DFT results

Calculations on Ba2FeSnO6 in P4/mmm, tetragonal (-2.25% uniaxial strain along [001]) with GGA-PBEsol yield a lattice parameter a of 4.077 angstrom, a c of 7.797 angstrom, a density ρ of 6.984 g/cm3, a nearest-neighbor distance averaged over all atoms of 2.117 angstrom, a minimum first-shell distance around Sn of 2.039 angstrom and a longest center-to-vertex distance in the Sn coordination polyhedron of 2.069 angstrom.

With GGA-PBEsol, we obtain for Ba2SrTi3O9 in Cmm2, orthorhombic a V/N of 12.5 Å³/atom.

With MS2, we obtain for WMoAl10 in P312, trigonal (at 16 GPa) a density of states within about 0.4 eV of the Fermi energy of 0.159 states/eV per atom.

With GGA-PBE, we obtain for GaAlO3 in R3c (-1% uniaxial strain along [0001]) (remark: doubtful) a mean lateral strain ε_lat of 0.202 %.

With GGA-PBE, we obtain for TiN (titanium nitride) in Fm-3m, cubic (on the lattice of InN) a density of states within about 0.2 eV of the Fermi energy of 0.701 states/eV per atom and a ⟨vF⟩ of 4.737 10⁵ m/s.

Calculations on MnAu in R-3m, rhombohedral with LDA (VWN) (remark: not the ground state) yield a calculated band gap of 0.00 eV. Experiment gives MnAu (phase not stated) a band gap of 0 eV (metallic, no gap).

Calculations on Ca2AlTaO6 in I4/m, tetragonal (-3% uniaxial strain along [100]) with TASK yield a calculated band gap of 5.08 eV.

With SevenNet-l3i5 (machine-learned potential), we obtain for LaPt5 in P6/mmm, hexagonal (-3% biaxial strain in the (0001) plane) an E_strained − E_unstrained of 33.18 meV per atom and an average in-plane stress (tensile positive) of -9.950 GPa.

With r²SCAN, we obtain for Mg2TiSiO6 in R3 (+0.8% biaxial strain in the (10-10) plane) an average electron effective mass of 2.40 m_0.

Calculations on Fe in I4/mmm (+2.4% uniaxial strain along [001]) with MACE-MPA-0 (machine-learned potential) (remark: doubtful) yield an E_strained − E_unstrained of 1.431 meV per atom and a stress along the uniaxial loading direction (positive for tension) of 1.899 GPa.

Calculations on Mn3CuO4 in R-3m, rhombohedral with GGA-PBEsol yield a net magnetic moment μ of 1.65 Bohr magnetons per atom.

Calculations on sarcopside-type Ni3P2O8 (at 3 GPa) with GGA-PBEsol (remark: doubtful) yield an average electron effective mass of 3.11 m_0.

Calculations on Ca3La3Sn2 in Pmmm, orthorhombic with PBE+D3(BJ) (remark: doubtful: it includes the strain energy of another functional's geometry) yield a formation energy per atom of -0.46 eV per atom.

With GGA-PBE, we obtain for GeSi2O6 in C2, monoclinic a V/N of 13.6 Å³/atom.

With GGA-PBE, we obtain for GaBNP in P3m1, trigonal a C33 of 414.3 GPa, a C44 of 88.15 GPa, a Poisson's ratio (Hill) of 0.195, an empirically estimated Vickers hardness of 17.90 GPa, a longitudinal sound velocity vl (polycrystalline) of 8.517 km s⁻¹ and an aggregate shear-wave velocity VS of 5.244 km s⁻¹.

Calculations on Sb4SeS in P-3m1 (on the lattice of Bi4SeS) with r²SCAN+D3(BJ) yield a nearest-neighbor distance averaged over all atoms of 2.858 angstrom and an average distance from the Sb site to its 6 nearest neighbors of 3.146 angstrom.

With GGA-PBEsol, we obtain for ZrN (zirconium nitride) in P63/mmc, hexagonal (+0.8% biaxial strain in the (0001) plane) (remark: without LO-TO splitting) a highest-frequency Γ mode without LO–TO splitting of 638 1/cm.

Calculations on GaAl3N4 in P-43m (+2% biaxial strain in the (001) plane) with WC yield a V/N of 10.9 Å³/atom.

Calculations on W3TiS3Se5 in P3m1, trigonal with GFN1-xTB (tight binding) yield a V/N of 18.0 Å³/atom.

With MACE-MPA-0 (machine-learned potential), we obtain for In2GaAlO6 in R3, rhombohedral an arithmetic mean of the Voigt and Reuss shear moduli of 81.03 GPa, a modulus of elasticity (Hill average) of 211.3 GPa, a C11 of 309.4 GPa, a C12 of 138.9 GPa, a C13 of 107.4 GPa and a C33 of 293.8 GPa.

With GFN1-xTB (tight binding), we obtain for β-Sn in I41/amd a V/N of 22.2 Å³/atom. In the lab, it shows a volume of 27.06 Å³/atom (298 K, diffraction).

With rev-vdW-DF2, we obtain for W3SnS7Se in P3m1 a formation energy per atom of -0.65 eV per atom.

Calculations on Cr6C5 in C2/m, monoclinic with PET-OMat-S (machine-learned potential) yield a lowest optical phonon frequency at Γ (imaginary shown as negative) of 174.8 1/cm.

With vdW-DF-C09, we obtain for MnBr2 in P42/mnm (remark: not the ground state) a highest spin moment of any atom of 4.510 μ_B. In the lab, MnBr2 (CdI2 type, P-3m1) shows an ordered moment of 5 μB (for Mn).

Calculations on Mn6AlSi in Pm-3, cubic with LDA yield a calculated band gap of 0.00 eV.

Calculations on Ti4AgCu3 in Amm2, orthorhombic (+1% biaxial strain in the (001) plane) with PET-MAD-S 1.6 (machine-learned potential) yield an E_strained − E_unstrained of 1.411 meV per atom and an average in-plane stress (tensile positive) of 1.519 GPa.

Calculations on Sb4S3Te3 in C2/m, monoclinic (at 3 GPa) with r²SCAN+D4 yield a calculated band gap of 0.00 eV.

With GGA-PBE, we obtain for Sr2SBr2 in Ibam, orthorhombic (on the lattice of Sr2SI2) a nearest-neighbor distance averaged over all atoms of 3.040 angstrom and an average distance from the Br site to its 3 nearest neighbors of 3.370 angstrom.

Calculations on CoCd2TeO6 in Fm-3m, cubic with PET-OMat-S (machine-learned potential) yield a lowest optical phonon frequency at Γ (imaginary shown as negative) of -303.9 1/cm.

With GGA-PBEsol, we obtain for InAlN2 in Cm, monoclinic (+1.6% biaxial strain in the (001) plane) a V/N of 13.1 Å³/atom.

Calculations on Mg3CdZn2O6 in P3m1, trigonal with r²SCAN yield an average electron effective mass of 0.33 m_0.

With GGA-PBE, we obtain for L10 PtZn in P4/mmm (at 9 GPa) a density of states within about 0.2 eV of the Fermi energy of 0.213 states/eV per atom and a ⟨vF⟩ of 11.73 10⁵ m/s.